Calculated properties

| compound | symmetry | case | experiment | theory | remark | result |
|---|---|---|---|---|---|---|
| InB$_4$NP$_4$ | #160 | keeping the GaB$_4$NP$_4$ lattice | - | HISS | - | density of states within about 0.2 eV of the Fermi level 0.164 states/eV per atom |
| CoAg | #166 | (0001) in-plane biaxial strain of +1.6% | - | PBEsol+DMFT | - | largest lasting moment of a d shell in the paramagnet 1.561 μB; largest instantaneous moment of a d shell 1.843 μB; mass enhancement of the quasiparticles 6.818 |
| YCo2As2 | I4/mmm | - | - | r2SCAN | - | formation energy -0.73 eV per atom |
| Ca2Ni6GaC | R-3m | - | - | MACE-MPA-0 (machine-learned potential) | - | lowest optical phonon at the zone centre (negative if imaginary) 81.54 cm⁻¹ |
| C$_5$H$_{12}$N$_2$S | #14 | under an applied pressure of 0.5 GPa | C5H12N2S (P21/c) at ambient pressure: volume = 9.82 Å³/atom (293 K, diffraction) | r2SCAN+D4 | - | volume 8.5 Å³ per atom |
| Li$_2$InAlS$_2$TeSe | #1 | - | - | r2SCAN | - | mean electron effective mass 0.37 electron masses |
| Fe$_2$Si | #189 | under an applied pressure of 3 GPa | - | mBEEF | doubtful: it relaxed to a cell whose proportions differ from the given one's by over 8% | density of states within about 0.2 eV of the Fermi level 0.415 states/eV per atom; spin polarisation near the Fermi level -58.71 %; largest spin moment on one atom 2.472 μB |
| Ba3TaS6 | C2/m | - | - | TM | doubtful: it includes the strain energy of another functional's geometry | formation energy -1.58 eV per atom |